compound; space group; case; functional; result; measured
tetragonal Al3NiPtIr; P4mm; -; PET-OMat-S (machine-learned potential); formation energy -0.84 eV per atom; -
HgZnS2; R3m; on the lattice of CdZnS2; DFT (LDA); calculated minimum vertical band gap 0.414 eV; -
B2 cesium chloride; -; -; DFT-PBEsol; bulk modulus B_0 19 GPa; bulk modulus 18 GPa (cubic, polycrystal, 293 K)
cubic GaIrLi2; F-43m; -; PET-OMAD-S (machine-learned potential); "polycrystalline longitudinal elastic wave velocity v_l 4.172 km/s; polycrystalline shear wave velocity 2.109 km/s; Debye temperature Θ_D from the average sound velocity 299.8 K"; -
trigonal WHfC; P3m1; -; DFT-r2SCAN; bulk modulus B_0 250 GPa; -
hexagonal YSi2 (yttrium disilicide); P6/mmm; -; rSCAN; electronic DOS in a window of about ±0.2 eV centered on the Fermi energy 0.550 states/eV per atom; -
fcc silver; -; -; DFT-PBE; mean atomic volume 18.1 Å³/atom; volume 16.87 Å³/atom (diffraction)
zinc-blende lithium iodide; -; -; DFT (LDA); "polycrystalline shear wave velocity 1.169 km/s; Debye temperature Θ_D from the average sound velocity 126.5 K"; LiI (NaCl structure, Fm-3m): transverse speed of sound 1.609 km/s (polycrystal, derived from elastic constants and density, VRH average), Debye temperature 177 K (298 K, from elastic constants, from room-temperature elastic constants)